Simulation summary

Ba3SrNb2O9 (P-3m1), Mo substituting for Nb, 1 in 4 by PBE → ΔE_sub 3.04 eV
tetragonal tin monophosphide, (110)-oriented surface, 10.8 Å slab by PBEsol (remark: doubtful) → density of states within about 0.2 eV of the Fermi energy 0.495 states/eV per atom
CdSnTe3 (R3m) by PBE → ΔE_f -0.17 eV per atom
ZrBaO₂ (No. 160), (112̄0)-oriented surface, 7.5 Å slab by PBE → workfunction 2.26 eV
CoAl (P63/mmc) by PBEsol → density of states within about 0.4 eV of the Fermi energy 0.882 states/eV per atom, spin polarization near the Fermi level -25.36 %, maximum spin magnetic moment on a single atom 0.558 Bohr magnetons
rocksalt hafnium carbide (No. 225) by LDA (remark: doubtful) → density of states within about 0.4 eV of the Fermi energy 0.142 states/eV per atom
magnesium oxide (No. 223) by PBE → lattice parameter a 5.632 Å, crystallographic density D_x 2.248 g/cm³, average nearest-neighbour interatomic distance 1.991 Å, mean nearest-neighbour (NN) distance of magnesium for a coordination number of 4 1.991 Å; vs observed: MgO (Fm-3m): density 3.58 g/cm³ (Irtran 5)
Rh (Fm-3m) by PBE → density of states within about 0.4 eV of the Fermi energy 1.341 states/eV per atom
Cs2SnI6 (Fm-3m), (111) surface, 20.9 Å film by r2SCAN → ionization potential 5.98 eV; vs observed: Cs2SnI6 (Fm-3m): ionisation energy 5.92 eV (approximate value, X-ray photoelectron spectroscopy)
Pt₂Se₃Te (No. 156), 2D sheet, 1-layer by PBE+D3(BJ) → cleavage energy E_cl 0.81 J/m2
MoSSe (No. 187), Sb_Se center, 1/8 substitution by PBE+D3(BJ) (remark: doubtful) → total spin magnetic moment of the cell 0.456 Bohr magnetons, maximum spin magnetic moment on a single atom 0.055 Bohr magnetons
B2 RuZr by PBEsol → atomic volume 16.9 A^3/atom; vs observed: volume 17.16 Å³/atom (diffraction)